Simulation summary

Compound & Symmetry & System & Theory & Remark & Calculated band gap [eV] & expt. \\
\hline
MgSeO$_4$ (magnesium selenate) & Pnma & - & HSE06 & - & 5.59 & - \\
A-type samarium sesquioxide & - & - & HSE06 & 4f levels left out & 5.42 & Sm2O3 (phase not stated): band gap = 5.0 eV \\
Li3Bi5(PO4)6 & R3 & - & HSE06 & - & 5.19 & - \\
cubic spinel zinc gallium oxide & - & non-spin-polarized & HSE06 & - & 4.39 & - \\
As$_2$Se$_5$ (diarsenic pentaselenide) & Fdd2 & - & HSE06 & - & 2.39 & - \\
Hf3VMn8 & P3m1 & - & r2SCAN & - & 0.00 & - \\
RbKCO$_3$ & C2/c & - & HSE06 & - & 5.45 & - \\
Sr2Pd6Sn & C2/m & - & r2SCAN+rVV10 & - & 0.00 & - \\
ZnSb$_2$Te$_4$ & R$\bar{3}$m & - & HSE06 & - & 0.25 & - \\
EuAu2Hg & Cmcm & - & r2SCAN & - & 0.00 & - \\
Tl$_6$PbI$_8$ & R$\bar{3}$ & - & HSE06 & - & 3.22 & - \\
Hg3Cd8OsSe12 & P1 & no spin & r2SCAN+rVV10 & - & 0.00 & - \\
Hf$_4$Bi$_3$Te & Pmmn & - & r2SCAN+D4 & - & 0.00 & - \\
CuCd2InSe4 & I-42m & - & HSE06 & - & 1.04 & CuCd2InSe4 (alloy, F-43m): band gap = 1.05 eV \\
Sr2Zn2As3 & C2/m & - & HSE06 & - & 0.67 & - \\
Cd2Sn2SbAs3 & C2 & start: HSE06 & GW (G0W0 from HSE06) & - & 0.18 & - \\
B3 beryllium monosulfide & - & - & DD-RSH-CAM & - & 4.69 & band gap = 5.5 eV \\
Cu3PSe2S2 & Pmn21 & - & DD-r2SCANH with spin-orbit coupling & - & 1.42 & - \\
La2Pd2O5 & P42/m & - & r2SCAN & - & 1.47 & - \\
Cd4OS3 & Pmn21 & - & HSE06 & - & 1.80 & - \\
LiBiSiO$_4$ & Pnma & - & DD-r2SCANH with spin-orbit coupling & - & 5.11 & - \\
Sc6SiSe5 & C2/m & - & HSE06 & - & 0.00 & - \\
rocksalt gallium mononitride & - & - & evGW0 & - & 2.06 & GaN (2H, P63mc): band gap = 3.39 eV (direct) \\
VCoAs & Pnma & - & r2SCAN & - & 0.23 & - \\
NaCuMnTe2 & P3m1 & - & r2SCAN+rVV10 & - & 0.97 & - \\
Mg$_{15}$WSi$_{16}$O$_{48}$ & Cm & - & HSE06 & - & 2.63 & - \\
CaZrGe$_2$O$_7$ & C2 & - & HSE06 & - & 6.05 & - \\
Li$_2$BaSnS$_4$ & I$\bar{4}$2m & - & DD-RSH-CAM with spin-orbit coupling & - & 4.45 & band gap = 3.07 eV (tetragonal) \\
Ba$_8$HfGe$_7$O$_{24}$ & P1 & non-spin-polarized & HSE06 & - & 5.36 & - \\
MAX-phase Hf$_2$SnN & - & - & r2SCAN & - & 0.00 & - \\
Ba$_{15}$MnP$_{48}$ & P1 & - & HSE06 & - & 1.86 & - \\
ScIn2S4 & C2/m & - & HSE06 with spin-orbit coupling & - & 2.45 & - \\